Computed values

We ran GGA-PBE on a neutral Sc vacancy in ScGa2AlO6 [R3] (40-atom cell) and found that its calculated widest gap near the Fermi level is 2.929 eV and its calculated gap between filled and empty levels is 0.000 eV. We ran r²SCAN on Sn_Sb in AsB₂Sb [R3m, rhombohedral] (1 out of 7) and found that its calculated widest gap near the Fermi level is 0.780 eV and its calculated gap between filled and empty levels is 0.000 eV. When a sheet of BiNbS₂Se₂ [Pm, monoclinic] (1-layer slab) is calculated with HSE (remark: doubtful: the step to a band edge, which was taken from another method's bands, may not hold here), the calculated smallest direct gap is 0.770 eV. When a (10-10)-oriented α-MgNa₂Pb surface (4.5 Å thick film) is calculated with HSE06+D3(BJ), the electron affinity is 2.42 eV. Experimentally, YTaO4 (P2/c) has a volume of 12.21 Å³/atom (diffraction). We ran r2SCAN+D3(BJ) on M'-YTaO4 [P2/c] and found that its volume is 12.2 Å³ per atom. When the (100) surface of In2O3 [C2/m] (6.4 Å film) is calculated with MACE-MPA-0 (machine-learned potential), the surface energy is 0.50 J/m². In the lab, Si0.5Ge0.5 (alloy, amorphous) shows an optical gap of 1.43 eV (film, hydrogenated a-Si,Ge:H, about 50 at.% Ge, magnetron sputtered, Tauc plot). When a (1 1 0)-oriented zinc-blende Si₀.₅Ge₀.₅ surface [F-43m, cubic] (H-terminated 4.0 Å slab) is calculated with GGA-PBE, the calculated band gap is 2.15 eV. When AlP (F-43m) is measured, the formation enthalpy is -166.5 kJ/mol (single crystal, 298 K). When zinc-blende AlP [F-43m] is calculated with revPBE+D3(BJ) (remark: doubtful: it includes the strain energy of another functional's geometry), the formation energy is -0.52 eV per atom. When ordered Al₀.₅Ga₁.₅P₀.₅Sb₀.₅Bi [Cm, monoclinic] is calculated with PET-MAD-S 1.6 (machine-learned potential), the volume is 28.0 Å³ per atom. We ran SevenNet-l3i5 (machine-learned potential) on Oᵢ⁰ in barium boride (BaB₆) [R-3m, rhombohedral] (biaxially strained by +3% in the (111) plane, supercell of 28 atoms, barium-rich) and found that its formation energy is -1.44 eV. When a (1 0 0)-oriented Ni₄Pd surface [C2/m, monoclinic] (3.6 Å thick film) is calculated with GGA-PBEsol, the mean distance to the nearest neighbour is 2.398 Å, the distance between the film's outermost nuclei is 2.557 Å and the shortest distance between two atoms is 2.367 Å. We ran r²SCAN on a (0 1 0)-oriented NbTi₅ surface [Cm, monoclinic] (8.5 Å thick film) and found that its density of states within about 0.2 eV of the Fermi level is 1.127 states/eV per atom.